First-principles data

1. HfTi2PdNi3P4 (space group Pm), at 8 GPa: HSE06 volume 13 Å³/atom
2. orthorhombic Cs2K4I5Br (space group Amm2): HISS+SOC volume 49 Å³/atom
3. orthorhombic Ca2C3 (space group Pnnm): r2SCAN volume 17 Å³/atom
4. rhombohedral selenium (space group R-3), at 1.5 GPa: rev-vdW-DF2 volume 24 Å³/atom; vs experiment: Se (R-3) at ambient pressure: volume 27.51 Å³/atom (diffraction)